rhombohedral HfZr2SiSe8 (space group R3m), at 4 GPa | DFT (PBEsol) | computed Eg: 0.00 eV
monoclinic SbBiN2O (space group Cc), +1.8% [010]/[001] shear strain | DFT (PBEsol) | computed Eg: 0.45 eV
orthorhombic Ga5As4Sb (space group Imm2), ε_biax = +1% in the (010) plane | DFT (PBEsol) | computed Eg: 0.00 eV
LiIn (space group Pm-3m) | PBEsol+SOC | computed Eg: 0.00 eV
orthorhombic CaGe6N8 (space group Imm2) | HSE06@PBE | computed Eg: 4.25 eV
rhombohedral RbLiIBr (space group R3m) | B3LYP | computed Eg: 5.02 eV
hexagonal hafnium niobium nitride HfNb3N4 (space group P-6m2), ε_biax = -0.75% in the (10-10) plane | DFT (PBEsol) | computed Eg: 0.00 eV
rhombohedral Bi4S3Te3 (space group R3m), ε_biax = -0.5% in the (0001) plane | PBE0 | computed Eg: 1.19 eV; vs experiment: unstrained Bi2Te1.5S1.5 (alloy, R-3m): band gap 0.2 eV (ARPES at 10-80 K)
tungsten molybdenum telluride WMoTe4, ultrathin sheet | HSE06@PBE | computed Eg: 1.54 eV
rhombohedral NaHgAs3O6 (space group R3) | r2SCAN meta-GGA | computed Eg: 2.04 eV
lead oxide PbO, ultrathin sheet, uniaxially strained in-plane by -1.5%, normal to a shortest lattice vector | HSE06@PBE | computed Eg: 3.54 eV
Mg3ZnSe4 (space group P-43m), on the lattice of ZnCd3Se4 | HSE06+D3(BJ) | computed Eg: 2.79 eV
Mo2S3Te (space group P3m1) | DFT-LDA | computed Eg: 0.00 eV
orthorhombic calcium titanium tin oxide Ca2TiSnO6 (space group Pmm2) | DFT (PBE) | computed Eg: 2.89 eV
rhombohedral KLaNBr (space group R3m), ε_biax = +0.8% in the (11-20) plane | HSE06 hybrid DFT | computed Eg: 3.10 eV
orthorhombic tantalum niobium oxide TaNbO5 (space group Pmn21), uniaxial strain ∥ [001]: +3% | DFT (PBE) | computed Eg: 2.01 eV
zinc-blende GeC | HSE06@PBE | computed Eg: 2.40 eV
monoclinic Sn2Ge2SeTe3 (space group Cm), uniaxial strain ∥ [001]: -0.75% | HSE06@PBE | computed Eg: 0.45 eV
rhombohedral cadmium gallium oxide CdGa2O4 (space group R3m) | HSE06@PBE | computed Eg: 3.05 eV; vs experiment: CdGa2O4 (Fd-3m): band gap 3.5 eV (powder, diffuse reflectance)
trigonal LaAgOS (space group P3m1) | LAK (remark: doubtful: this method may have relaxed the cell to another structure than the given one) | computed Eg: 0.40 eV
Ga2SeS, ultrathin sheet, biaxial strain ε∥ = +1% | r2SCAN meta-GGA | computed Eg: 2.28 eV
Ge3Sn3N8 (space group P-6), +2.4% biaxial strain in the (0001) plane, other dimensions held | HSE06@PBE | computed Eg: 1.29 eV
monoclinic tin silicide SnSi7 (space group Pm), ε_biax = +1.5% in the (100) plane | HSE03 | computed Eg: 0.37 eV
tetragonal Fe-Co-Ni compound Fe4Co5Ni (space group P4/mmm), uniaxial strain ∥ [100]: +1.5% | r2SCAN meta-GGA | computed Eg: 0.00 eV
monoclinic tin platinum sulfide SnPtS4 (space group P2/m), constrained to the TiPtS4 lattice | HSE06 hybrid DFT | computed Eg: 1.88 eV
GeSe, sheet | HSE06@PBE | computed Eg: 1.26 eV
NaAlTe2 (space group I4/mcm) | DFT (PBEsol) | computed Eg: 1.23 eV
tetragonal hafnium zirconium titanium selenide HfZr2TiSe8 (space group I-42m) | HSE06 hybrid DFT (remark: doubtful: the step to a band edge, which was taken from another method's bands, may not hold here) | computed Eg: 1.03 eV
chalcopyrite BeSnAs2 (space group I-42d), uniaxial strain ∥ [110]: +0.5% | DFT (PBEsol) | computed Eg: 0.58 eV
cubic BaSnO3 (space group Pm-3m), -1% uniaxial strain along [111] | PBE0@PBE | computed Eg: 3.36 eV; vs experiment: unstrained BaSnO3 (perovskite, Pm-3m): band gap 3.1 eV
trigonal niobium vanadium carbide Nb3VC2 (space group P3m1), +1.2% [0001]/[11-20] shear strain | HSE06+D3(BJ) | computed Eg: 0.00 eV
orthorhombic potassium bismuth hafnium oxide KBiHf2O6 (space group Pmm2), +3% [010] uniaxial strain, lateral dimensions fixed | DFT (PBE) | computed Eg: 3.01 eV